rhombohedral copper chromium sulfide CuCrS2 in R3m
functional: r²SCAN+rVV10
energy of the FM state above the lowest magnetic order (collinear or noncollinear): 4 meV per magnetic atom

HP2O2F3 in P21
functional: r²SCAN+D4
ΔHf: -2.0 eV atom⁻¹

monoclinic potassium scandium indium selenide KSc2InSe4 in P2/m
functional: HSE06
calculated direct gap Eg^dir: 1.25 eV

orthorhombic La4Al5Si3H4 in Pmm2, ion: H, by: vacancy
functional: the learned potential PET-MAD (on structures that it relaxed and DFT didn't)
hydrogen vacancy migration energy Em (machine-learning interatomic potential): 0.40 eV
Em(V_H) for 3D percolation (MLIP): 1.47 eV

LiMoSe2 in F-43m
functional: HSE06
calculated band gap: 1.6 eV

orthorhombic YMnCo intermetallic in Imma
functional: r2SCAN
mass per unit volume: 6.57 g/cm^3
crystal binding energy relative to isolated atoms: 4.10 eV atom⁻¹
total density of states (TDOS) at EF: 0.66 per eV per atom

CsZn4P3 in P4/mmm
functional: r2SCAN
atomic volume: 21 Å³/atom
measured: volume 21.56 Å³/atom (200 K, diffraction)

monoclinic cesium lead iron oxide CsPb2FeO6 in Pm
functional: r²SCAN+U
magnetic moment: 0.0 μ_B/atom

hematite (Fe2O3)
functional: HSE06
calculated band gap: 3.4 eV
measured: band gap 2.2 eV (hematite)

RbNaSe in P63/mmc
functional: HSE06
calculated direct gap Eg^dir: 2.78 eV

hexagonal lithium strontium phosphide LiSrP in P63/mmc
functional: G0W0@r²SCAN
calculated minimum direct gap minus fundamental gap from G0W0, excluding exciton binding: 0.06 eV

orthorhombic sodium lithium gold sulfide Na2Li3AuS3 in Aem2
functional: r2SCAN
atomic volume: 19 Å³/atom